Computed values

Formula; Space group; Functional; Result; observed
Co₂SiO₄; #31; r²SCAN+U; V/N 12.8 Å³ per atom; Co2SiO4 (Pnma): volume 10.62 Å³/atom (diffraction)
CsCu₂Cl₃; #63; PBE; V/N 28.6 Å³ per atom; volume 26.35 Å³/atom (diffraction)
Mn₂Cd₄Sb₂Te₃; #156; r²SCAN+rVV10; magnetic moment per atom 0.00 μB per atom; -
SiNBr; #29; HSE06; calculated E_g^dir 5.68 eV; -
Ca(ClO₄)₂·4H₂O; #2; an optimally tuned hybrid; calculated energy gap 10.66 eV; -
Co3NbN4; P-43m; r2SCAN; E_f -0.23 eV/atom; -
CrNbO₄; #109; r²SCAN+rVV10; E_f -2.76 eV/atom; -
Tl₂GeF₆; #164; PBE0; V/N 17.1 Å³ per atom; -